Calculated properties

BaMgAg (Pnma), (001) surface, 9.0 Å film
functional: HSE12s
work function φ: 2.2 eV

Ba2SrPd (Immm, orthorhombic)
functional: r2SCAN+SOC
density of states within about 0.4 eV of the Fermi energy: 0.747 states/eV per atom

Co2Pt4Ni3 (C2/m, monoclinic), (100) surface plane, 12.2 Å thick film
functional: HSE06
magnetization M: 1.0 μ_B/atom

RuRh7 (Fm-3m, cubic)
functional: BLYP
density of states within about 0.4 eV of the Fermi energy: 1.349 states/eV per atom

Fe2CoPd3 (P4/mmm, tetragonal)
functional: PBEsol
lowest zone-centre optic mode frequency (negative when imaginary): 84.51 cm⁻¹

Cr2O3 (Immm, orthorhombic), (010) surface plane, 7.7 Å thick film
functional: r²SCAN
remark: not the ground state
largest local spin magnetic moment μ_spin: 2.914 μ_B

ScInS2, (11-20) film, about 7 Å thick (on the ordered crystal's own axes), with Te for the outermost S
functional: r²SCAN
EA: 3.9 eV

Pd2BiO4 (P-1), Pb substituting for Bi, 1 in 4
functional: r2SCAN+SOC
density of states within about 0.4 eV of the Fermi energy: 0.139 states/eV per atom

TiMn7In (Imm2, orthorhombic)
functional: BEEF-vdW
remark: doubtful
density of states within about 0.4 eV of the Fermi energy: 1.008 states/eV per atom
DOS spin polarization near E_F: 9.10 %
largest local spin magnetic moment μ_spin: 2.896 μ_B

CaLa5S8 (I-4, tetragonal), S_i[0] defect, vs. pure elements, 28 atoms/cell
functional: r2SCAN+SOC
remark: doubtful: it includes the strain energy of another functional's geometry
E_f: 0.4 eV

CaNbPd6 (P4/mmm, tetragonal), Va_Ca[0] defect, simulation box of 32 atoms
functional: r²SCAN
remark: doubtful
density of states within about 0.4 eV of the Fermi energy: 0.540 states/eV per atom

TaCo2Ni, (100) thin film, thickness ≈ 9 Å, Ir substituted for the outermost Co
functional: HISS
remark: doubtful
work function φ: 4.7 eV

Pb5CdS6 (P-3m1, trigonal)
functional: PBEsol
E_form: -0.6 eV atom⁻¹

KZrO3 (C2/m, monoclinic)
functional: r²SCAN
electron effective mass m*: 1.08 mₑ

InAl7PAs7 (Cm, monoclinic), Va_As[0] defect (site 4 of 5), simulation box of 32 atoms
functional: TASK
largest local spin magnetic moment μ_spin: 0.101 μ_B

TiS3 (P21/m, monoclinic), Ru_Ti defect, substituted fraction x = 1/8
functional: LDA
theoretical max. energy gap near E_F: 0.565 eV
theoretical energy gap between occupied and unoccupied states: 0.565 eV
lab value: undoped TiS3 (P21/m): band gap = 1.07 eV (optical absorption)

Zn2SiO4 (I-42m), (101) surface, 8.1 Å film
functional: PBEsol
ionization energy: 7.2 eV

Ge2N2O (Cmc21, orthorhombic)
functional: HSE06
theoretical band gap: 4.5 eV

VPd3Cu2, (101) film, about 13 Å thick ({301} on the underlying tetragonal axes), with Au for the outermost Cu
functional: HSE06
theoretical band gap: 0.0 eV

MnIr5 (Cmmm), (010) surface, 17.0 Å film
functional: HSE06
theoretical band gap: 0.0 eV

Cu2CdSnTe4 (I-42m), Mn substituting for Cu, 10% Mn
functional: HSE06
theoretical max. energy gap near E_F: 0.394 eV
net spin magnetic moment per cell: 4.001 μ_B
largest local spin magnetic moment μ_spin: 4.439 μ_B

t-ZrO2
functional: PBEsol
bulk elastic modulus: 189 GPa
lab value: ZrO2 (P21/c): bulk modulus = 159 GPa (powder, 298 K, synchrotron X-ray diffraction under hydrostatic pressure)

In2GaP2Sb (Imm2, orthorhombic), (010) surface plane, 12.5 Å thick film
functional: vdW-DF-C09
EA: 3.7 eV

BiGaO3 (P21/c, monoclinic)
functional: SevenNet-0 (machine-learned potential)
Hill shear modulus: 24.03 GPa
polycrystalline Young's modulus (Hill): 61.86 GPa
ν_VRH: 0.287
polycrystalline longitudinal sound velocity: 3.336 km/s
speed of sound (shear waves, polycrystal): 1.823 km/s
Debye temperature from elastic constants: 245.4 K